optB86b-vdW predicts that ordered Zr₀.₅Ti₀.₅Se₂ in No. 115 (at 3 GPa) (remark: doubtful) has an average DOS within approximately ±0.2 eV of the Fermi level of 0.126 states/eV per atom.
LDA predicts that NiCo₃Si₈ in No. 65 has a mean atomic volume of 12.4 Å³/atom.
PET-OMAD-S (machine-learned potential) predicts that antifluorite beryllium carbide (-0.75% uniaxial strain along [111]) has a mean atomic volume of 6.7 Å³/atom. Measurements on unstrained Be2C (Fm-3m) find a volume of 6.77 Å³/atom (diffraction).
AM05 predicts that a 2D slab of NaSbBr₄ (on the lattice of AgSbBr4) has an effective mass of electrons of 0.49 m0.
PBE predicts that Al₂Mo in No. 141 (+2% biaxial strain in the (001) plane) has a mean atomic volume of 15.5 Å³/atom.
rigid-ion Morse (force field) predicts that ordered Sn₀.₂₅Si₀.₇₅O₂ in No. 160 (remark: without LO-TO splitting) has a highest Γ-point phonon frequency of 1134 cm⁻¹.
r2SCAN+rVV10 predicts that Pd₂TiTe₄Se₂ in No. 156 has an average DOS within approximately ±0.2 eV of the Fermi level of 0.477 states/eV per atom.
r²SCAN predicts that ordered Hf₀.₅Zr₀.₅C in No. 166 (+3.38% shear strain between [1-100] and [11-20]) has an average DOS within approximately ±0.2 eV of the Fermi level of 0.132 states/eV per atom.